At the mBJ level, SnSi3 (P3m1) (+1.5% biaxial strain in the (0001) plane) shows a calculated band gap of 0.5 eV.
At the r²SCANh level, Na2CuAs (Cmcm) (+2% uniaxial strain along [001]) shows a calculated band gap of 1.3 eV.
According to DFT-LDA, defect stannite ZnGa2Se4 (I-42m) has a calculated band gap of 1.0 eV. As measured, it has a band gap of 2.44 eV (defective stannite, single crystal, 0 K, temperature-dependent optical absorption).
At the optB88-vdW level, CaGe₂Se₄Sr (P2/m, No. 10) ((001) biaxial strain, ε = +2.4%) shows a calculated band gap of 1.3 eV.